Calculated properties

DFT-PBE run on MgCdZnO3 in Imm2, +1.5% uniaxial strain along [100] finished: atomic volume = 13.8 Å^3/atom
DFT-r2SCAN run on trigonal CrNbW2N4 in P3m1, (0001) in-plane biaxial strain of +2% finished: atomic volume = 10.1 Å^3/atom
DFT-PBE run on Sr2AlNbO6 in P4/mmm finished: atomic volume = 12.3 Å^3/atom
DFT-PBE run on hexagonal Fe6TiGe6 in P6/mmm finished: atomic volume = 13.5 Å^3/atom [lab value: volume = 13.37 Å³/atom (diffraction)]